Simulation summary

gallium vanadate (P2_1/c) by a learned potential, harmonic, on a structure that the potential relaxed and DFT didn't -> minimum optical mode frequency at Γ from a machine-learning force field (MLFF, imaginary modes negative) 62 cm^-1, highest zone-centre mode wavenumber from an ML force field neglecting LO/TO splitting 1053 cm^-1, phonon ω_min over cell-doubling q (ML potential, < 0 if imaginary) 37 cm^-1, wavenumber of the largest imaginary mode from a machine-learned force field (written as negative, 0 if absent) 0 cm^-1, phonon ω_max (MLIP) 1069 cm^-1, ⟨ω_ph⟩ (ML potential) 413 cm^-1
NaSr4B10O18Cl3 (P42nm) by a learned potential, harmonic, on a structure that the potential relaxed and DFT didn't -> minimum optical mode frequency at Γ from a machine-learning force field (MLFF, imaginary modes negative) -33 cm^-1, highest zone-centre mode wavenumber from an ML force field neglecting LO/TO splitting 1507 cm^-1, phonon ω_min over cell-doubling q (ML potential, < 0 if imaginary) -29 cm^-1, wavenumber of the largest imaginary mode from a machine-learned force field (written as negative, 0 if absent) -33 cm^-1, phonon ω_max (MLIP) 1511 cm^-1
OsTeSe (P2_13), element: Te by a learned potential, harmonic, on a structure that the potential relaxed and DFT didn't -> minimum optical mode frequency at Γ from a machine-learning force field (MLFF, imaginary modes negative) 110 cm^-1, highest zone-centre mode wavenumber from an ML force field neglecting LO/TO splitting 244 cm^-1, phonon ω_min over cell-doubling q (ML potential, < 0 if imaginary) 72 cm^-1, wavenumber of the largest imaginary mode from a machine-learned force field (written as negative, 0 if absent) 0 cm^-1, phonon ω_max (MLIP) 255 cm^-1, ⟨ω_ph⟩ (ML potential) 182 cm^-1
SrNi9 (P-3), element: Sr by a learned potential, harmonic, on a structure that the potential relaxed and DFT didn't -> minimum optical mode frequency at Γ from a machine-learning force field (MLFF, imaginary modes negative) -16 cm^-1, highest zone-centre mode wavenumber from an ML force field neglecting LO/TO splitting 300 cm^-1, phonon ω_min over cell-doubling q (ML potential, < 0 if imaginary) -15 cm^-1, wavenumber of the largest imaginary mode from a machine-learned force field (written as negative, 0 if absent) -16 cm^-1, phonon ω_max (MLIP) 307 cm^-1
KNa2SrFe2P3O12 (C2/c) by a learned potential, harmonic, on a structure that the potential relaxed and DFT didn't -> minimum optical mode frequency at Γ from a machine-learning force field (MLFF, imaginary modes negative) 49 cm^-1, highest zone-centre mode wavenumber from an ML force field neglecting LO/TO splitting 1155 cm^-1, phonon ω_min over cell-doubling q (ML potential, < 0 if imaginary) 26 cm^-1, wavenumber of the largest imaginary mode from a machine-learned force field (written as negative, 0 if absent) 0 cm^-1, phonon ω_max (MLIP) 1179 cm^-1, ⟨ω_ph⟩ (ML potential) 420 cm^-1
AlSb (Pm-3n) by a learned potential, harmonic, on a structure that the potential relaxed and DFT didn't -> minimum optical mode frequency at Γ from a machine-learning force field (MLFF, imaginary modes negative) 38 cm^-1, highest zone-centre mode wavenumber from an ML force field neglecting LO/TO splitting 377 cm^-1, phonon ω_min over cell-doubling q (ML potential, < 0 if imaginary) 29 cm^-1, wavenumber of the largest imaginary mode from a machine-learned force field (written as negative, 0 if absent) 0 cm^-1, phonon ω_max (MLIP) 377 cm^-1, ⟨ω_ph⟩ (ML potential) 193 cm^-1 [observed: AlSb (F-43m): highest zone-centre phonon = 319 cm⁻¹ (infrared reststrahlen reflectivity)]
LiTiNbO5 (I4/m) by a learned potential, harmonic, on a structure that the potential relaxed and DFT didn't -> minimum optical mode frequency at Γ from a machine-learning force field (MLFF, imaginary modes negative) -257 cm^-1, highest zone-centre mode wavenumber from an ML force field neglecting LO/TO splitting 1084 cm^-1, phonon ω_min over cell-doubling q (ML potential, < 0 if imaginary) -257 cm^-1, wavenumber of the largest imaginary mode from a machine-learned force field (written as negative, 0 if absent) -257 cm^-1, phonon ω_max (MLIP) 1084 cm^-1
Co3Be2Ge2 (R-3m) by a learned potential, harmonic, on a structure that the potential relaxed and DFT didn't -> minimum optical mode frequency at Γ from a machine-learning force field (MLFF, imaginary modes negative) 126 cm^-1, highest zone-centre mode wavenumber from an ML force field neglecting LO/TO splitting 463 cm^-1, phonon ω_min over cell-doubling q (ML potential, < 0 if imaginary) 78 cm^-1, wavenumber of the largest imaginary mode from a machine-learned force field (written as negative, 0 if absent) 0 cm^-1, phonon ω_max (MLIP) 466 cm^-1, ⟨ω_ph⟩ (ML potential) 269 cm^-1
Y2Mo3O12 (R-3c) by a learned potential, harmonic, on a structure that the potential relaxed and DFT didn't -> minimum optical mode frequency at Γ from a machine-learning force field (MLFF, imaginary modes negative) 21 cm^-1, highest zone-centre mode wavenumber from an ML force field neglecting LO/TO splitting 996 cm^-1, phonon ω_min over cell-doubling q (ML potential, < 0 if imaginary) 13 cm^-1, wavenumber of the largest imaginary mode from a machine-learned force field (written as negative, 0 if absent) 0 cm^-1, phonon ω_max (MLIP) 1000 cm^-1, ⟨ω_ph⟩ (ML potential) 370 cm^-1
Sc9V3Mo8Ge4Si12 (Pm), element: Ge by a learned potential, harmonic, on a structure that the potential relaxed and DFT didn't -> minimum optical mode frequency at Γ from a machine-learning force field (MLFF, imaginary modes negative) 87 cm^-1, highest zone-centre mode wavenumber from an ML force field neglecting LO/TO splitting 431 cm^-1, phonon ω_min over cell-doubling q (ML potential, < 0 if imaginary) 52 cm^-1, wavenumber of the largest imaginary mode from a machine-learned force field (written as negative, 0 if absent) 0 cm^-1, phonon ω_max (MLIP) 435 cm^-1, ⟨ω_ph⟩ (ML potential) 257 cm^-1
K3TaSeS3 (R3m) by a learned potential, harmonic, on a structure that the potential relaxed and DFT didn't -> minimum optical mode frequency at Γ from a machine-learning force field (MLFF, imaginary modes negative) 61 cm^-1, highest zone-centre mode wavenumber from an ML force field neglecting LO/TO splitting 429 cm^-1, phonon ω_min over cell-doubling q (ML potential, < 0 if imaginary) -36 cm^-1, wavenumber of the largest imaginary mode from a machine-learned force field (written as negative, 0 if absent) -36 cm^-1, phonon ω_max (MLIP) 439 cm^-1
LaAg4Cd7 (I41/a), element: La by a learned potential, harmonic, on a structure that the potential relaxed and DFT didn't -> minimum optical mode frequency at Γ from a machine-learning force field (MLFF, imaginary modes negative) 33 cm^-1, highest zone-centre mode wavenumber from an ML force field neglecting LO/TO splitting 174 cm^-1, phonon ω_min over cell-doubling q (ML potential, < 0 if imaginary) 14 cm^-1, wavenumber of the largest imaginary mode from a machine-learned force field (written as negative, 0 if absent) 0 cm^-1, phonon ω_max (MLIP) 178 cm^-1, ⟨ω_ph⟩ (ML potential) 99 cm^-1
Ba2Nd7P6 (R-3m), element: Ba by a learned potential, harmonic, on a structure that the potential relaxed and DFT didn't -> minimum optical mode frequency at Γ from a machine-learning force field (MLFF, imaginary modes negative) 19 cm^-1, highest zone-centre mode wavenumber from an ML force field neglecting LO/TO splitting 294 cm^-1, phonon ω_min over cell-doubling q (ML potential, < 0 if imaginary) 4 cm^-1, wavenumber of the largest imaginary mode from a machine-learned force field (written as negative, 0 if absent) 0 cm^-1, phonon ω_max (MLIP) 295 cm^-1, ⟨ω_ph⟩ (ML potential) 157 cm^-1
PrScPt4 (F-43m), element: Sc by a learned potential, harmonic, on a structure that the potential relaxed and DFT didn't -> minimum optical mode frequency at Γ from a machine-learning force field (MLFF, imaginary modes negative) -8 cm^-1, highest zone-centre mode wavenumber from an ML force field neglecting LO/TO splitting 245 cm^-1, phonon ω_min over cell-doubling q (ML potential, < 0 if imaginary) -15 cm^-1, wavenumber of the largest imaginary mode from a machine-learned force field (written as negative, 0 if absent) -15 cm^-1, phonon ω_max (MLIP) 245 cm^-1
LaYGa2O6 (R3) by a learned potential, harmonic, on a structure that the potential relaxed and DFT didn't -> minimum optical mode frequency at Γ from a machine-learning force field (MLFF, imaginary modes negative) 116 cm^-1, highest zone-centre mode wavenumber from an ML force field neglecting LO/TO splitting 739 cm^-1, phonon ω_min over cell-doubling q (ML potential, < 0 if imaginary) 73 cm^-1, wavenumber of the largest imaginary mode from a machine-learned force field (written as negative, 0 if absent) 0 cm^-1, phonon ω_max (MLIP) 740 cm^-1, ⟨ω_ph⟩ (ML potential) 339 cm^-1
CaCu2O2 (I41/amd) by a learned potential, harmonic, on a structure that the potential relaxed and DFT didn't -> minimum optical mode frequency at Γ from a machine-learning force field (MLFF, imaginary modes negative) 73 cm^-1, highest zone-centre mode wavenumber from an ML force field neglecting LO/TO splitting 641 cm^-1, phonon ω_min over cell-doubling q (ML potential, < 0 if imaginary) -26 cm^-1, wavenumber of the largest imaginary mode from a machine-learned force field (written as negative, 0 if absent) -26 cm^-1, phonon ω_max (MLIP) 712 cm^-1